Computed values

Formula & Symmetry & System & experiment & Theory & Remark & Result \\
\hline
C$_{8}$H$_{6}$Se$_{2}$ & P2$_{1}$/c & pressure: 1 GPa & - & r²SCAN+D3(BJ) & - & theoretical smallest direct gap 2.562 eV \\
C$_{6}$Al$_{2}$Cl$_{10}$N$_{2}$S$_{4}$ & P-1 & pressure: 1 GPa & - & HSE06+D3(BJ) & - & theoretical smallest direct gap 1.489 eV; hole mass (harmonic mean over directions) 3.449 m_e \\
HfPtS3Te & P3m1 & - & - & hybrid DFT (HSE06) & - & theoretical smallest direct gap 1.429 eV; median energy of the optical transitions 3.546 eV \\
TiRuBr6 & P-31m & -0.5% biaxial strain in the (0001) plane & - & DFT-LDA & - & theoretical smallest direct gap 0.600 eV \\
Zr$_{2}$I$_{5}$Br & Amm2 & constrained to the Zr$_{2}$I$_{5}$Cl lattice & - & HSE06+D3(BJ) & doubtful: a control may not isolate what it is meant to, or may not be quite as described & theoretical smallest direct gap 0.847 eV \\
ilmenite-type ZnSiO$_{3}$ & R-3 & - & - & DFT (PBEsol) & - & theoretical smallest direct gap 4.077 eV \\
AlB$_{2}$N$_{2}$P & P3m1 & - & - & DFT (r2SCAN) & - & theoretical smallest direct gap 1.525 eV \\
Bi$_{2}$SbGaS$_{6}$ & R3m & - & - & HSE06+D3(BJ) & - & theoretical smallest direct gap 1.033 eV; hole mass (harmonic mean over directions) 0.531 m_e \\
AgNbO$_{3}$ & C2/m & - & AgNbO3 (Pbcm): band gap 2.8 eV (polycrystal, UV-vis absorption) & hybrid DFT (HSE06) & - & theoretical smallest direct gap 3.605 eV; median energy of the optical transitions 8.280 eV \\
SrCaTi$_{4}$O$_{10}$ & P1 & constrained to the SrCaGe$_{4}$O$_{10}$ lattice & - & AK13 & - & theoretical smallest direct gap 3.291 eV \\
ferruccite (NaBF$_{4}$) & - & - & - & DFT-LDA & - & theoretical smallest direct gap 8.418 eV \\
CaNa$_{2}$Se$_{2}$ & P-3m1 & - & - & revM06 & - & theoretical smallest direct gap 4.744 eV \\
CuGaSTe & Cc & - & - & DSH & - & theoretical smallest direct gap 1.991 eV \\
Sr$_{4}$Hf$_{3}$O$_{10}$ & I4/mmm & pressure: 5 GPa & - & rSCAN & - & theoretical smallest direct gap 4.533 eV \\
BaTiS$_{3}$ & P3m1 & - & BaTiS3 (quasi-1D hexagonal, P63cm): band gap 0.28 eV (optical absorption) & GW (G0W0 from PBE) & - & theoretical smallest direct gap 1.686 eV \\
ZnY$_{2}$SiN$_{4}$ & I-42m & - & - & evGW0@PBEsol & - & theoretical smallest direct gap 2.812 eV \\